At the r2SCAN meta-GGA level, InRhTb<sub>4</sub> (space group F-43m) shows a bulk elastic modulus of 65 GPa.

According to r2SCAN+rVV10, Y6P5 (space group C2/m) has a magnetization M of 0.0 μ_B/atom.

At the r2SCAN meta-GGA level, a (11-20)-oriented InSbTe<sub>2</sub> surface (space group R3m) shows a specific surface energy of 0.2 J m⁻².

According to Boltzmann equation in r2SCAN+rVV10, ordered GaAs<sub>0.75</sub>P<sub>0.25</sub> (space group P-43m) has a wave-like tunneling fraction of the lattice thermal conductivity at 300 K from the Boltzmann transport equation with r2SCAN of 1.00 %, a r2SCAN Boltzmann-transport lattice thermal conductivity anisotropy (highest/lowest direction) at 300 K of 1.00, a r2SCAN BTE phonon thermal conductivity κ<sub>ph</sub> in the direction of poorest heat conduction at 300 K of 39.43 W/mK, a mean fractional phonon linewidth at T = 300 K from r²SCAN Boltzmann transport calculations of 0.60 % and a direction-averaged lattice thermal conductivity κ<sub>L</sub> at 300 K from dispersion-corrected r2SCAN of 39.43 W/mK.

At the Boltzmann equation in r2SCAN+U level, AlCrW2O8 (space group Cm) (temperature: 300) shows an average phonon linewidth-to-frequency ratio at 300 K from the Boltzmann transport equation with r2SCAN+U of 1.25 % and an off-diagonal share of the phonon thermal conductivity at 300 K in an r2SCAN+U BTE calculation of 2.10 %.

At the r2SCAN meta-GGA level, Pb<sub>2</sub>CoLa<sub>6</sub> (space group Fm-3m) shows a heat of formation of -0.5 eV per atom.

At the HSE06 hybrid DFT level, Dy<sub>9</sub>B<sub>5</sub>S<sub>21</sub> (space group R3) (remark: 4f levels left out) shows a calculated band gap of 2.3 eV.

According to r2SCAN meta-GGA, CaTeO<sub>3</sub> (space group P2<sub>1</sub>) has a r2SCAN electronic dielectric constant of 3.28.

According to r2SCAN+rVV10, a (1 1 1)-oriented PbSc<sub>3</sub>O surface (space group Pm-3m) has a specific surface energy of 1.0 J m⁻².

At the DFT (PBEsol) level, CuZr<sub>2</sub>Sb<sub>3</sub> (space group P-4m2) shows a magnetization M of 0.0 μ_B/atom.

At the r2SCAN+U level, tetragonal spinel Cr<sub>2</sub>CuO<sub>4</sub> shows a cell volume per atom of 10 Å³/atom. Experiment gives it a volume of 10.13 Å³/atom (295 K, diffraction).

According to r2SCAN meta-GGA, a (01-18)-oriented Ni<sub>4</sub>Sc<sub>3</sub>Y surface (space group R-3m) (no spin) has a specific surface energy of 1.3 J m⁻².

At the r2SCAN meta-GGA level, a (02-21)-oriented Al<sub>3</sub>RhZr<sub>2</sub> surface (space group R-3m) shows a specific surface energy of 1.8 J m⁻².

According to r2SCAN meta-GGA, a Mn4 Si2 Tb1(211) slab (space group P42/mnm, #136) has an electron work function of 4.0 eV.

At the r2SCAN meta-GGA level, Au<sub>3</sub>Pt<sub>2</sub>Y (space group Imm2) shows a cell volume per atom of 19 Å³/atom.

At the r2SCAN meta-GGA level, ZnErAsO (space group P4/nmm) shows a heat of formation of -2.1 eV per atom.